DFT results

PBE run on rock salt YN (No. 225) (remark: without LO-TO splitting) finished: highest-frequency Γ mode without LO–TO splitting = 175 cm⁻¹
PBEsol run on SbGa2PAs2 (Cm) finished: formation energy = 0.0 eV/atom
TPSS run on orthorhombic Ca2BiTaO6 (No. 25) (remark: doubtful: it includes the strain energy of another functional's geometry) finished: formation energy = -2.4 eV/atom
HSE06@PBE run on rhombohedral Al3GaO6 (No. 146) finished: calculated band gap = 6.7 eV; vs measured: Al3GaO6 (alloy, R-3c): band gap = 7.88 eV (film, XPS energy-loss onset)
LDA run on monoclinic In2AlGaO6 (No. 8), under biaxial strain of +1.6% in the (001) plane, other dimensions fixed finished: calculated smallest direct gap = 1.717 eV
PET-OMat-S (machine-learned potential) run on monoclinic Ti4CN3 (No. 12), +0.8% strain applied along the [100] axis finished: volume per atom = 10 Å³ per atom
r2SCAN run on CsVI3 (P63/mmc), spins ferromagnetic finished: formation energy = -1.4 eV/atom
PET-OMat-S (machine-learned potential) run on Ag4Ga7Al (Amm2) finished: volume per atom = 20 Å³ per atom
SCAN run on rhombohedral InGaAl2O6 (No. 146), under biaxial strain of +2.4% in the (0001) plane, other dimensions fixed finished: calculated smallest direct gap = 3.225 eV
GW (G0W0@PBE) run on cubic perovskite SrTiO3, under biaxial strain of -4.5% in the (001) plane, other dimensions fixed finished: calculated smallest direct gap = 3.762 eV; vs measured: unstrained SrTiO3 (cubic perovskite, Pm-3m): smallest direct gap = 3.75 eV
LDA run on monoclinic PbPSe3 (No. 14) (remark: doubtful: the k-points may have missed a band edge, or a crossing of bands) finished: electron effective mass m* = 0.73 m_e
PBE run on triclinic HfPbGeSiO8 (No. 2) finished: electron effective mass m* = 0.35 m_e
PBE run on CsGeI2Br (Fmmm) finished: directional harmonic mean hole mass ⟨1/m_h*⟩⁻¹ = 0.345 m_e, relative energy vs. Pmmm ordering = 11.25 meV per atom
PBE run on hcp Y (P63/mmc), at 4 GPa finished: volume per atom = 30 Å³ per atom; vs measured: Y (P63/mmc) at ambient pressure: volume = 33.79 Å³/atom (diffraction)
PBEsol run on Sb2S3, freestanding sheet, +1% equibiaxial in-plane strain finished: lowest Γ-point phonon frequency excluding acoustic modes (imaginary reported as negative) = 54.50 cm⁻¹
PBEsol run on orthorhombic TiTaCu6 (No. 25) finished: volume per atom = 13 Å³ per atom